First-principles data

Q: What does HSE06 give for Cu2ZnTiS4 (I-4)?
A: The theoretical E$_{g}$ (direct) is 2.163 eV.

Task: estimate the r²SCAN result for In3PAs2 (Pmm2) (+1% biaxial strain in the (001) plane).
Answer: volume 28 A^3/atom

Task: estimate the HSE06@PBE result for Mg2AsBr (R3m) (at 2 GPa).
Answer: theoretical E$_{g}$ (direct) 0.876 eV

Q: What does SevenNet-0 (machine-learned potential) give for Al$_{2}$ScLaO$_{6}$ (Imm2)?
A: The volume is 11 A^3/atom.

Q: What does PBE+D3(BJ) give for γ-HAlO$_{2}$ (Cmc2$_{1}$) (remark: doubtful)?
A: The harmonic average of the effective mass of holes over crystal directions is 1.120 m0.

Task: estimate the HSE06 result for WNiSrBaO$_{6}$ (F$\bar{4}$3m).
Answer: largest atomic spin magnetic moment 1.744 μB

Q: What does r²SCAN give for B2 AuMg?
A: The volume is 17 A^3/atom.
Experiment gives AuMg (Pm-3m) a volume of 17.48 Å³/atom (diffraction).

Q: What does MACE-MPA-0 (machine-learned potential) give for CuCo$_{5}$ (P$\bar{3}$m1) (remark: without LO-TO splitting)?
A: The maximum zone-center phonon frequency (no LO-TO splitting) is 242 1/cm.